DFT results

Q: What does r2SCAN+rVV10 give for ZrTaNb2Ge2 (space group P4mm)?
A: The volume is 18 Å³/atom.

Task: estimate the DFT-PBEsol result for LuPd (space group P2<sub>1</sub>/m).
Answer: volume 20 Å³/atom
In experiments on LuPd (Pm-3m), the volume is 20.04 Å³/atom (diffraction).

Task: estimate the DFT-PBEsol result for alpha-Ti (space group P6<sub>3</sub>/mmc) (+2.4% biaxial strain in the (10-10) plane).
Answer: volume 17 Å³/atom
When unstrained Ti (P63/mmc) is measured, the volume is 17.66 Å³/atom (diffraction).

Task: estimate the DFT-PBEsol result for Cd<sub>2</sub>Ge<sub>2</sub>AsP<sub>3</sub> (space group C2) (-1% uniaxial strain along [100]).
Answer: volume 23 Å³/atom

Q: What does DFT-HSE06 give for TaPd<sub>2</sub>Ni (space group P4/mmm)?
A: The volume is 14 Å³/atom.

Task: estimate the DFT-r2SCAN result for KLaIn<sub>2</sub>I<sub>6</sub> (space group R3).
Answer: volume 49 Å³/atom

Task: estimate the MACE-MPA-0 (machine-learned potential) result for RbCsNa2SeS (space group Imm2).
Answer: volume 32 Å³/atom

Task: estimate the MACE-MPA-0 (machine-learned potential) result for Zn2SSe (space group I-42d) (+1% biaxial strain in the (110) plane).
Answer: volume 22 Å³/atom

Q: What does PET-MAD-S 1.6+D3(BJ) (machine-learned potential) give for Na<sub>3</sub>LiH<sub>4</sub>Se<sub>4</sub> (space group P1) (remark: doubtful)?
A: The volume is 22 Å³/atom.

Task: estimate the r2SCAN+rVV10 result for Mn<sub>2</sub>Ge (space group P6<sub>3</sub>/mmc).
Answer: volume 14 Å³/atom

Q: What does optB88-vdW give for AuSbS<sub>2</sub> (space group Pnma)?
A: The volume is 24 Å³/atom.

Q: What does DFT-PBEsol give for HgMn<sub>3</sub>SeTe<sub>3</sub> (space group P3m1) (remark: not the ground state)?
A: The volume is 30 Å³/atom.